compound; symmetry; case; experimental value; method; result
europium oxybromide; #129; uniaxial [001] strain of +2.4%; unstrained EuOBr (P4/nmm): volume = 20.57 Å³/atom (diffraction); r²SCAN+D3(BJ); cell volume per atom 21 Å^3/atom
TiCo2Al; #123; at the lattice parameters of TiRu2Al; unstrained TiCo2Al (Fm-3m): ordered moment = 0.35 μB (for Co); optB88-vdW; "density of states within about 0.2 eV of the Fermi energy 0.520 states/eV per atom; average Fermi velocity 3.295 10⁵ m/s; spin polarization near the Fermi level 59.07 %; maximum site-projected spin moment 0.709 Bohr magnetons"